First-principles data

VRh3 in Pm-3m, +0.75% uniaxial strain along [111] | HSE06 hybrid DFT (remark: without LO-TO splitting) | highest optical phonon frequency at Γ 251 1/cm
BaSiF6 in Fm-3m, +3% biaxial strain in the (001) plane | PET-MAD-S 1.6 (machine-learned potential) | strain energy 12.27 meV per atom | average of the two in-plane principal stresses (tension taken as positive) 2.955 GPa
rhombohedral Ba$_{2}$GaAl in R3m, (0001)-plane biaxial strain: +3% | PET-OMat-S (machine-learned potential) | strain energy 11.65 meV per atom | average of the two in-plane principal stresses (tension taken as positive) 1.442 GPa
tetragonal Hf$_{4}$PtPd in P4/mmm, uniaxially strained by +2.4% along [001], zero transverse strain | r2SCAN+SOC (remark: doubtful) | strain energy 5.629 meV per atom
tetragonal SrBa$_{3}$S$_{4}$ in P4/mmm | GGA-PBEsol | elastic modulus C$_{13}$ 17.77 GPa | elastic modulus C$_{33}$ 107.9 GPa | elastic modulus C$_{44}$ 19.49 GPa | VRH Poisson's ratio 0.259 | longitudinal sound velocity v$_{l}$ (polycrystalline) 4.456 km/s | polycrystalline shear wave velocity 2.540 km/s
YAuO2 in R-3m | HSE06 hybrid DFT | calculated bandgap 3.6 eV
rhombohedral Mg$_{2}$ScAl$_{3}$O$_{8}$ in R$\bar{3}$m | r2SCAN meta-GGA | orientation-averaged phonon thermal conductivity at 300 K 26.84 W/(m K) | κ$_{L}$ perpendicular to c at 300 K 24.29 W/(m K) | c-axis lattice thermal conductivity at 300 K 31.95 W/(m K) | direction-averaged lattice contribution to the thermal conductivity at 300 K with every element isotopically pure 27.09 W/(m K)
InAsS in P21/m | PET-OMAD-S (machine-learned potential) | VRH shear modulus G 30.54 GPa | Young's modulus E in the Hill approximation 78.29 GPa | VRH Poisson's ratio 0.282 | longitudinal sound velocity v$_{l}$ (polycrystalline) 4.183 km/s | polycrystalline shear wave velocity 2.305 km/s | elastic-constant Debye temperature T$_{D}$ 275.7 K
monoclinic ScHfTi$_{2}$O$_{4}$ in P2/m | r2SCAN meta-GGA | formation enthalpy -2.6 eV per atom
InGaZnO4 in R3m, -0.5% biaxial strain in the (10-10) plane | SOGGA11 | calculated bandgap 1.6 eV [experiment: unstrained InGaZnO4 (R-3m): band gap = 3.27 eV (powder, optical gap)]
CuGeAsSe in R3m | r2SCAN meta-GGA (remark: doubtful: two programs disagree under PBEsol; metallic, and in good metals electrons carry most of the heat; the lattice part leaves out scattering by electrons, so may be too high) | c-axis lattice thermal conductivity at 300 K 12.11 W/(m K)
chalcopyrite ZnGeSb$_{2}$, (001)-plane biaxial strain: -3% | DFT-LDA (remark: without LO-TO splitting) | highest optical phonon frequency at Γ 236 1/cm
A15 Ta$_{3}$Au, (001)-plane biaxial strain: -1% | GGA-PBEsol | electronic DOS in a window of about ±0.2 eV centered on the Fermi energy 1.450 states/eV per atom | strain energy 4.925 meV per atom | average of the two in-plane principal stresses (tension taken as positive) -4.825 GPa
Mg3CdS4 in P-43m, -2.25% uniaxial strain along [001] | r2SCAN meta-GGA | calculated E$_{g}$^dir 3.243 eV
tetragonal YAgOSe in P4/nmm | MACE-MPA-0 (machine-learned potential) | volume 19 Å3/atom
AlCo2Ni in P4/mmm | GGA-PBEsol | volume 11 Å3/atom
rhombohedral MgY$_{2}$Te$_{4}$ in R$\bar{3}$m, at the lattice parameters of MgBi$_{2}$Te$_{4}$ | PET-MAD-S 1.6+D3(BJ) (machine-learned potential) (remark: without LO-TO splitting) | highest optical phonon frequency at Γ 235 1/cm
hexagonal VFeSb in P6$_{3}$/mmc, uniaxially strained by +1.5% along [1$\bar{1}$00] | optB86b-vdW (remark: doubtful) | magnetic moment per atom 0.1 μ_B/atom
La3BiO6 in R-3 | r2SCAN+D3(BJ)-ATM | formation enthalpy -3.1 eV per atom
tetragonal Y$_{4}$AgCd in P4/mmm | DFT-LDA | electronic DOS in a window of about ±0.2 eV centered on the Fermi energy 1.623 states/eV per atom
MgLaScCd in F-43m, +2% uniaxial strain along [100] | HSE06 hybrid DFT | calculated bandgap 0.0 eV
trigonal In$_{4}$B$_{2}$As$_{3}$Sb$_{3}$ in P3m1 | optB88-vdW (remark: doubtful) | electronic DOS in a window of about ±0.4 eV centered on the Fermi energy 0.194 states/eV per atom
monoclinic Pb$_{3}$S$_{2}$BrCl in Cm | mBEEF | electron effective mass m* 0.37 m_0
orthorhombic ZrSi$_{2}$CGe$_{2}$ in Imm2, (100)-plane biaxial strain: +3% | PET-OMat-S (machine-learned potential) | volume 20 Å3/atom
hexagonal Ti$_{2}$NbSi$_{3}$ in P$\bar{6}$m2 | MACE-MPA-0 (machine-learned potential) | elastic modulus C$_{44}$ 91.36 GPa | VRH Poisson's ratio 0.389
tetragonal Ag$_{2}$ZnSiTe$_{4}$ in I$\bar{4}$2m | r2SCAN meta-GGA (remark: without LO-TO splitting) | highest optical phonon frequency at Γ 343 1/cm
monoclinic MgCdHgMnO$_{4}$ in Cm | PET-OMat-S (machine-learned potential) (remark: not the ground state) | B$_{0}$ 95 GPa
Ru2FePd5 in I4/mmm | PBEsol+DMFT (remark: not the ground state) | largest long-lived d-shell local moment in the paramagnetic state 2.893 Bohr magnetons | largest instantaneous d-shell moment m$_{inst}$ 3.014 Bohr magnetons
Li2CdSnS4 in I-42m, -3% biaxial strain in the (001) plane | r2SCAN meta-GGA | lowest zone-centre optic mode frequency (negative when imaginary) 71.88 1/cm | mean electronic dielectric constant ε$_{∞}$ 4.654 | n$_{avg}$ (long-wavelength limit, mean over directions) 2.157 | extraordinary minus ordinary refractive index -0.065
SrPdGa in P-6m2 | r2SCAN meta-GGA | volume 25 Å3/atom
Tl3In2Cl2Br3 in Cm, +2.4% biaxial strain in the (001) plane | CHGNet 0.3.0 (machine-learned potential) | volume 36 Å3/atom
Ni3ZnC in Pm-3m, +1.6% biaxial strain in the (001) plane, other dimensions held | optB88-vdW | calculated bandgap 0.0 eV